Sc2TaBC (C2, no. 5)
functional: PET-OMat-S (machine-learned potential)
atomic volume: 15.5 Å³/atom

VP2S6 (R3, no. 146)
functional: rVV10
atomic volume: 21.5 Å³/atom

In4Te3S (Fmm2)
functional: DFT-HSE06
atomic volume: 31.7 Å³/atom

YIn2GaAl3N7 (Cm)
functional: PET-MAD-S 1.6 (machine-learned potential)
atomic volume: 12.9 Å³/atom

FeCo3B4 (Cm, no. 8)
functional: DFT-r2SCAN
remark: doubtful
atomic volume: 7.7 Å³/atom

NiAg2Cu2Al5 (Cm, no. 8)
functional: DFT-PBEsol
atomic volume: 14.8 Å³/atom

Sr2AlGeP (P2_1/m, no. 11)
functional: MACE-MPA-0 (machine-learned potential)
atomic volume: 29.0 Å³/atom

ordered AlAs0.25Sb0.75 (P3m1, no. 156)
functional: DFT-PBEsol
atomic volume: 27.5 Å³/atom

disodium peroxide (C2/m, no. 12)
functional: PBEsol+D3
atomic volume: 13.3 Å³/atom
expt.: NaO (P-62m): volume 12.40 Å³/atom (diffraction)

LuAgSn (P6_3mc, no. 186)
functional: DFT-r2SCAN
atomic volume: 22.8 Å³/atom

LuAgTe2 (P-42_1m, no. 113)
functional: DFT-HSE06
atomic volume: 28.9 Å³/atom

La3In2 (Immm, no. 71)
functional: DFT-PBEsol
atomic volume: 30.5 Å³/atom

MgHgZn2Se4 (Cm, no. 8)
functional: DFT-HSE06
atomic volume: 25.5 Å³/atom

Ti2VSi2 (P4/mbm)
functional: mBEEF
atomic volume: 14.4 Å³/atom

Sc2Se3 (P-3m1)
functional: SCAN+rVV10
atomic volume: 24.6 Å³/atom

B3AlNP3 (Amm2, no. 38)
functional: DFT-HSE06
atomic volume: 11.7 Å³/atom

Cd3Se2Te (Imm2, no. 44)
functional: bond-order (force field)
atomic volume: 29.5 Å³/atom

Sc3Pd2Cu (P-3m1, no. 164)
functional: MACE-MPA-0 (machine-learned potential)
atomic volume: 17.9 Å³/atom

AuAg3 (Cmcm)
functional: DFT-r2SCAN
atomic volume: 17.4 Å³/atom

In2GeS5 (P1, no. 1)
functional: DFT-HSE06
atomic volume: 28.9 Å³/atom

BeHg3S2Te2 (Cm, no. 8)
functional: DFT-HSE06
atomic volume: 27.2 Å³/atom

Y4Co2Ni6SiGe7 (I-42m, no. 121)
functional: DFT-r2SCAN
atomic volume: 15.6 Å³/atom

NiPtAg4Cu10 (Pm, no. 6)
functional: DFT-PBEsol
atomic volume: 13.0 Å³/atom

DyCuAl (P-62m)
functional: DFT-PBEsol
atomic volume: 18.5 Å³/atom